Simulation summary

Calculations on Cs2AgBiBr6 [Fm-3m] (on the r2SCAN+rVV10 structure) with hybrid DFT (HSE06) yield a calculated energy band gap of 2.07 eV. In experiments on it, the band gap is 1.95 eV (double perovskite, diffuse reflectance).

Calculations on β-PbO2 [P42/mnm] with hybrid DFT (HSE06) yield an a-axis lattice constant of 4.971 Å and a c lattice constant of 3.346 Å. Measurements on PbO2 (P42/mnm) find a = 4.952, c = 3.386 Å (plattnerite).

Calculations on Heusler Co2TiGa with optB86b-vdW yield an atomic volume of 12.1 A^3/atom. Experiment gives it a volume of 12.50 Å³/atom (diffraction).

Calculations on Ba2Cu3O4Cl2 [I4/mmm] with rVV10 yield a Cu spin moment of 0.45 μB. Experiment gives it an ordered moment of 0.58 μB (for Cu, 5 K, neutron powder diffraction).

Calculations on bixbyite-type Tm2S3 with rVV10 (remark: 4f levels left out) yield a calculated smallest direct band-gap energy Eg,dir of 2.25 eV.

With AM05, we obtain for zinc-blende AlP [F-43m] a shear modulus of a randomly oriented polycrystal of 46.4 GPa, an isotropic modulus of elasticity E of 118 GPa, a ν (polycrystalline) of 0.269, an elastic stiffness c11 of 127 GPa, an elastic stiffness c12 of 64.1 GPa and an elastic stiffness c13 of 64.1 GPa.

Calculations on bromellite (BeO) with AM05 (remark: without LO-TO splitting) yield a top zone-centre optical mode of 866 cm-1. Experimentally, it has a highest zone-centre phonon of 1097 cm⁻¹ (bromellite, Raman).

Calculations on hexagonal La2O2S [P-3m1] with BLYP yield an a-axis lattice constant of 4.120 Å and a c lattice constant of 7.077 Å. When it is measured, a = 4.051, c = 6.943 Å (hexagonal).

With r²SCAN0, we obtain for Li2ZrF6 [P-31m] (remark: the highest of several in any direction) a LO phonon frequency at Γ of 650 cm-1.

Calculations on inverse Heusler Fe2CoSi with DFT-PBEsol yield an a-axis lattice constant of 5.533 Å. In experiments on Fe2CoSi (F-43m), a = 5.64 Å (polycrystal, 295 K, powder X-ray diffraction).

Calculations on thenardite (Na2SO4) [Fddd] with r²SCAN+D3 yield a formation energy from the elements of -2.01 eV/atom. In the lab, it shows a formation enthalpy of -1384.5 kJ/mol (298 K).

Calculations on OsO4 [C2/c] with DFT-PBE yield an atomic volume of 21.9 A^3/atom. Experimentally, OsO4 (C2) has a volume of 16.43 Å³/atom (diffraction).

With mBJ, we obtain for Cs2Cd3Te4 [Ibam] (on the r2SCAN+rVV10 structure) a calculated energy band gap of 2.61 eV. As measured, Cs2Cd3Te4 (Ibam) has a band gap of 2.45 eV (single crystal, direct, undoped).

With PBE+D3, we obtain for CsGdCdSe3 [Cmcm] a calculated smallest direct band-gap energy Eg,dir of 1.48 eV. As measured, CsGdCdSe3 (Cmcm) has a band gap of 2.6 eV (single crystal, (010) face).

With LAK, we obtain for MgCu2-type LaAl2 an a-axis lattice constant of 8.193 Å. Experimentally, it has a = 8.18 Å (C15 (Cu2Mg type), diffraction).

With DFT-PBEsol, we obtain for MnNb2O6 [Pbcn] an a-axis lattice constant of 14.253 Å, a lattice parameter b of 5.715 Å and a c lattice constant of 5.043 Å. Measurements on MnNb2O6 (Pbcn) find a = 14.424, b = 5.761, c = 5.084 Å (diffraction, on the paper's own axes).

With r²SCANh, we obtain for ZrSnS3 [Pnma] a highest vibrational frequency at Γ including longitudinal-transverse optical splitting of 341 cm-1.

With revPBE, we obtain for chalcopyrite CdSiAs2 [I-42d] an electronic contribution to the dielectric constant of 14.3. Experimentally, it has an electronic permittivity of 11.6 (in the basal plane).

With r²SCAN+D3, we obtain for LiClO4 [Pnma] a formation energy from the elements of -0.69 eV/atom. Experimentally, it has a formation enthalpy of -381 kJ/mol, or -0.6581 eV/atom (298.15 K, evaluated thermochemical table).

Calculations on Bi2Mo3O12 [P21/c] with r²SCANh yield an electronic contribution to the dielectric constant of 4.73.

Calculations on ZnAl2O4 spinel with vdW-DF-cx yield an elastic stiffness c33 of 287 GPa, an elastic stiffness c44 of 139 GPa and an elastic stiffness c66 of 139 GPa. In experiments on ZnAl2O4 (Fd-3m), the C44 is 139 GPa (spinel, single crystal, 298 K, Brillouin scattering).

With optB86b-vdW, we obtain for zinc-blende AlN a TO phonon frequency at Γ of 649 cm-1. When it is measured, the zone-centre TO phonon is 655 cm⁻¹ (zincblende).

With hybrid DFT (HSE06), we obtain for marshite (CuI) a formation energy from the elements of -0.38 eV/atom. Measurements on it find a formation enthalpy of -67.8 kJ/mol (298.15 K).

Calculations on NaYbP2S6 [P-1] with vdW-DF2 yield an Yb spin moment of 0.51 μB.

With G0W0 and the Bethe-Salpeter equation, for the lowest exciton, which may be dark or indirect, we obtain for ferroelectric Sn2P2S6 (on the r2SCAN structure) (remark: estimated for the indirect exciton, with the direct one at 3.11 eV) a calculated Eg (optical) of 3.02 eV.

Calculations on CuFeSe2 [P-42m] (on the r2SCAN structure) with r²SCANh yield a calculated smallest direct band-gap energy Eg,dir of 1.49 eV.

With HSE06+D3, we obtain for LaV2Al20 [Fd-3m] an atomic volume of 15.8 A^3/atom. Experimentally, LaV2Al20 (Fd-3m) has a volume of 16.99 Å³/atom (diffraction).

Calculations on hcp Tm [P63/mmc] with DFT (r2SCAN) yield a shear modulus of a randomly oriented polycrystal of 33.2 GPa, an isotropic modulus of elasticity E of 80.2 GPa, a ν (polycrystalline) of 0.208, an elastic stiffness c11 of 93.7 GPa, an elastic stiffness c12 of 32.3 GPa and an elastic stiffness c13 of 17.9 GPa. Experimentally, it has a shear modulus of 30.5 GPa (CRC handbook value), a Young's modulus of 73.9 GPa (hcp), a Poisson's ratio of 0.217 (hcp), a C11 of 92.5 GPa (ultrasonic velocities at room temperature) and a C12 of 33.5 GPa (ultrasonic velocities at room temperature).

With vdW-DF-cx, we obtain for YGa2 [P6/mmm] an a-axis lattice constant of 4.180 Å and a c lattice constant of 4.038 Å. Measurements on it find a = 4.2, c = 4.1 Å.

Calculations on cubic Mg2Sn with optB86b-vdW yield a shear modulus of a randomly oriented polycrystal of 29.8 GPa, an isotropic modulus of elasticity E of 72.6 GPa, a ν (polycrystalline) of 0.216, an elastic stiffness c11 of 76.2 GPa, an elastic stiffness c12 of 25.8 GPa and an elastic stiffness c13 of 25.8 GPa. In experiments on it, the shear modulus is 34.2 GPa (Voigt average from measured stiffnesses), the C11 is 82 GPa and the C12 is 20.8 GPa.

Calculations on Lu5Ge3 [P63/mcm] with HSEsol yield an a-axis lattice constant of 8.220 Å and a c lattice constant of 6.159 Å. In the lab, it shows a = 8.24, c = 6.17 Å (hexagonal).

Calculations on CsSCN [Pnma] with revPBE+D3 yield an a-axis lattice constant of 8.132 Å, a lattice parameter b of 6.457 Å and a c lattice constant of 8.440 Å. In the lab, it shows a = 7.978, b = 6.332, c = 8.332 Å (diffraction, on the paper's own axes).